Computed values

According to DFT (PBE), Sr2ZrTiO6 [Pmm2] has a calculated bandgap of 2.51 eV. At the PBEsol+U level, spinel cadmium chromite (ferromagnetically ordered) shows a calculated bandgap of 2.24 eV. At the DFT (PBEsol) level, MgZnSiO4 [Imma] (+0.8% (001) biaxial strain) shows a calculated bandgap of 2.72 eV. Experimentally, YNbO4 (C2/c) at ambient pressure has a band gap of 4.4 eV (transmittance). According to DFT (PBEsol), YNbO4 (yttrium niobate) [P-4m2] (at a pressure of 10 GPa) has a calculated bandgap of 1.60 eV.